Calculated properties

AgIn2 [R3m] was studied in DFT-LDA, where its D(E) averaged from about 0.2 eV below to about 0.2 eV above EF equals 0.360 states/eV per atom.
Within SevenNet-l3i5 (machine-learned potential), PtPd2NiSi4 [Pm] (-1.5% (001) biaxial strain) is found to have an atomic volume of 14.3 Å³/atom.
Within PBE+D3(BJ), Ga4SeS3 [P3m1] (+3.6% (0001) biaxial strain) is found to have a strain perpendicular to the (0001) plane of -2.110 %.
Within PET-OMat-S (machine-learned potential), MgCo6Ge3Si3 [P-6m2] (+2.4% biaxial strain in (0001), no Poisson relaxation) is found to have an E(ε) − E(0) of 15.19 meV per atom and a mean in-plane normal stress in the tension-positive convention of 7.630 GPa.
CaMgFeH6 [F-43m] (-0.75% (110) biaxial strain) was studied in DFT-LDA, where its atomic volume equals 7.8 Å³/atom.
W3ReSe8 [P-6m2] was studied in PBE+D3(BJ) (remark: doubtful: the average over energy may be far from the value at the Fermi level itself, and can even change the other way), where its D(E) averaged from about 0.4 eV below to about 0.4 eV above EF equals 0.246 states/eV per atom.
Within PET-OMAD-S (machine-learned potential), rock-salt scandium mononitride is found to have an atomic volume of 11.1 Å³/atom. In the lab, it shows a volume of 11.46 Å³/atom (diffraction).
Al3PAsSb [P3m1] was studied in DFT (PBE), where its orientationally averaged effective hole mass (harmonic average) equals 0.243 mₑ, its Voigt–Reuss–Hill shear modulus equals 36.91 GPa, its Hill Young's modulus EH equals 92.70 GPa, its C11 equals 117.7 GPa and its C12 equals 37.54 GPa.
Li3Co3OF7 [Cm] was studied in PBE+U, where its lattice parameter a equals 10.36 Å, its b-axis lattice constant equals 6.105 Å, its length of lattice vector c equals 6.011 Å and its lattice angle β of the conventional cell equals 124.6 °.
InGa2B3N6 [P3m1] (pressure: 3 GPa) was studied in DFT (PBE), where its lattice parameter a equals 2.941 Å, its length of lattice vector c equals 14.85 Å, its calculated density equals 5.537 g/cc, its average nearest-neighbor distance equals 1.686 Å, its minimum distance from In to its nearest neighbors equals 2.040 Å and its longest In bond length in the first coordination shell equals 2.107 Å.
Ti2GeSiO8 [C2/m] (on the lattice of Sn2GeSiO8) was studied in DFT (r2SCAN), where its orientationally averaged effective hole mass (harmonic average) equals 1.710 mₑ.
Within PET-OMAD-S (machine-learned potential), WRu3O8 [C2/m] (-3% (010) biaxial strain) is found to have an E(ε) − E(0) of 12.00 meV per atom and a mean in-plane normal stress in the tension-positive convention of -0.458 GPa.
Within PET-MAD-S 1.6+D3(BJ) (machine-learned potential), 3C-silicon carbide [F-43m] (+1% (001) biaxial strain) is found to have an E(ε) − E(0) of 2.484 meV per atom and a mean in-plane normal stress in the tension-positive convention of 3.843 GPa.
NbRu3Al2 [Cmmm] (+1.2% [001] uniaxial strain) was studied in DFT (PBEsol), where its D(E) averaged from about 0.2 eV below to about 0.2 eV above EF equals 0.374 states/eV per atom, its E(ε) − E(0) equals 1.856 meV per atom and its uniaxial stress (+ tensile, − compressive) equals 3.628 GPa.
Within WC, HfZrN2 [Cm] (remark: doubtful: it includes the strain energy of another functional's geometry) is found to have a configurational energy relative to the ordered C2/m structure containing 50% unlike pairs of -0.152 meV per atom.
fluorite-type lutetium dihydride [Fm-3m] (-0.5% (111) biaxial strain) was studied in DFT (PBEsol) (remark: without LO-TO splitting), where its top zone-centre optical mode equals 1218 cm⁻¹. Measurements on unstrained LuH2 (Fm-3m) find a highest zone-centre phonon of 1200 cm⁻¹ (powder, Raman spectroscopy).
Cu2AuAg [Pmm2] was studied in rSCAN, where its D(E) averaged from about 0.2 eV below to about 0.2 eV above EF equals 0.265 states/eV per atom.
trimanganese tetraoxide [Fdd2] was studied in DFT (PBEsol), where its ΔHf equals -1.65 eV atom⁻¹. As measured, Mn3O4 (I41/amd) has a formation enthalpy of -1387.8 kJ/mol (298 K).
SnGe2S3 [P3m1] was studied in hybrid DFT (HSE06) (remark: doubtful: the step to a band edge, which was taken from another method's bands, may not hold here), where its calculated VBM–CBM gap equals 0.00 eV.
CdZnO2 [P-4m2] (-1.5% [100] uniaxial strain) was studied in DFT (PBE), where its length of lattice vector c equals 5.024 Å, its calculated density equals 6.040 g/cc, its average nearest-neighbor distance equals 2.062 Å, its minimum distance from Cd to its nearest neighbors equals 2.215 Å, its longest Cd bond length in the first coordination shell equals 2.216 Å and its avg. transverse strain εT equals 0.543 %.
HfIr3Rh3As4 [Amm2] was studied in rev-vdW-DF2, where its ΔHf equals -0.22 eV atom⁻¹.
antimony triselenide [Pnma] (-1% (100) biaxial strain) was studied in PBE+D3(BJ), where its lattice parameter a equals 11.79 Å, its b-axis lattice constant equals 3.948 Å, its length of lattice vector c equals 11.21 Å, its calculated density equals 6.114 g/cc, its average nearest-neighbor distance equals 2.693 Å and its minimum distance from Sb to its nearest neighbors equals 2.646 Å. Measurements on Sb2Se3 (Pnma) find a = 11.788, b = 3.979, c = 11.635 Å (300 K, powder XRD, on the paper's own axes). Measurements on unstrained Sb2Se3 (orthorhombic, Pnma) find a density of 5.81 g/cm³ (298 K).
Na2KCrF6 [Fm-3m] was studied in SevenNet-l3i5 (machine-learned potential), where its atomic volume equals 17.0 Å³/atom.
Within DFT (r2SCAN), Ni4SiGe3 [Pm] (under +2.4% shear between [001] and [010]) is found to have an average nearest-neighbor distance of 2.310 Å, a minimum distance from Ge to its nearest neighbors of 2.319 Å and a longest Ge bond length in the first coordination shell of 2.835 Å.